DFT results

r2SCAN predicts that TiPdCuAu (space group I4̄m2) has a ħω_p,c of 2.470 eV, a bulk resistivity × MFP, directional mean of 14.44 10⁻¹⁶ Ω m², a product of resistivity and electron mean free path in the ab plane of 11.13 10⁻¹⁶ Ω m² and a ρ × λ parallel to the c axis of 35.61 10⁻¹⁶ Ω m². MS0 predicts that BaSrCuO₂Se (space group I4/mmm) (+1.5% (001) biaxial strain) has a DOS within ~0.4 eV of E_F of 0.318 states/eV per atom. r2SCAN gives cadmium pyroantimonate (Cd₂Sb₂O₇) (space group Fd3̄m) a mass per unit volume of 7.058 g/cm³, a mean NN distance of 2.040 Å, a unit cell dimension a of 10.30 Å and a mean bond length between the Sb site and its 6 nearest neighbours of 1.969 Å. In experiments on it, a = 10.18 Å (cubic, romeite type). HSE12 gives Na₂PbCdCl₆ (space group R3) (+1.5% [11̄00] uniaxial strain) a calculated lowest direct band-gap energy E_dir of 5.138 eV. r2SCAN predicts that Sc₃In₃Ga₂N₈ (space group P2/m) (+2.4% biaxial strain parallel to (010), zero out-of-plane strain) has a calculated lowest direct band-gap energy E_dir of 1.657 eV. SevenNet-l3i5 (machine-learned potential) predicts that ScIn₃AlN₅ (space group R3m) has a lowest zone-center optical phonon frequency (negative if imaginary) of 53.71 cm-1. r2SCAN gives NbVO₅ (space group Ama2) (+1.2% (001) biaxial strain) a volume per atom of 20.3 Å³/atom. PBEsol predicts that CoRhAs2 (space group Pmn21) has a polycrystalline longitudinal elastic wave velocity v_l of 5.454 km s⁻¹, a speed of sound (shear waves, polycrystal) of 2.801 km s⁻¹ and a Debye temperature (elastic) of 385.9 K. r2SCAN+SOC predicts that Hf₂AlSi₂ (space group C2/m) has a calculated band gap E_g of 0.00 eV. PBEsol predicts that TiSi₅C₆ (space group R3) (remark: without LO-TO splitting) has a highest optical phonon frequency at Γ of 820 cm-1. HSE06 gives Li₂MgGeSe₂S₂ (space group C2) a calculated band gap E_g of 3.50 eV. HSE06 gives Rh₄Sn₃Pb₅ (space group P4̄3m) a volume per atom of 22.7 Å³/atom. LDA gives Pd₃In (space group Pm3̄m) a lowest zone-center optical phonon frequency (negative if imaginary) of 128.8 cm-1. PBEsol predicts that YCoH₆ (space group R3̄m) has a volume per atom of 7.0 Å³/atom. r2SCAN+rVV10 gives GeHgSeTe (space group P6̄m2) a volume per atom of 34.2 Å³/atom. r2SCAN gives InAl₂N₃ (space group P3m1) a lowest zone-center optical phonon frequency (negative if imaginary) of 62.57 cm-1, an average high-frequency dielectric constant of 5.132 and a mean long-wavelength refractive index of 2.265. HSE06 gives HfZrTi₂N₂ (space group Pm) a volume per atom of 13.9 Å³/atom. optB88-vdW gives CuInSiS4 (space group I-4) a formation energy of -0.74 eV per atom. PBEsol gives ScNi4Cu (space group F-43m) a DOS within ~0.2 eV of E_F of 1.038 states/eV per atom. r2SCAN gives Ga₂AlB₃N₂Sb₄ (space group Cm) a DOS within ~0.4 eV of E_F of 0.189 states/eV per atom, a shear modulus (VRH average) of 42.76 GPa, a Young's modulus E in the Hill approximation of 109.4 GPa, a Poisson's ratio (Voigt–Reuss–Hill average) of 0.279, a polycrystalline longitudinal elastic wave velocity v_l of 5.017 km s⁻¹ and a speed of sound (shear waves, polycrystal) of 2.777 km s⁻¹. mBEEF predicts that nickel oxide (NiO) (space group R3̄m) has a volume per atom of 9.1 Å³/atom. Experiment gives NiO (Fm-3m) a volume of 9.12 Å³/atom (diffraction). r2SCAN predicts that MnCo5Sb (space group P4/mmm) (remark: doubtful: it relaxed to a cell whose proportions differ from the given one's by over 8%) has a volume per atom of 13.6 Å³/atom. r2SCAN predicts that MgCd₂ZnTe₄ (space group Amm2) has a directionally averaged hole effective mass (harmonic mean) of 0.276 m0. r2SCAN gives ScAl3N4 (space group Pm) (+1% biaxial strain in the (100) plane) a volume per atom of 11.4 Å³/atom.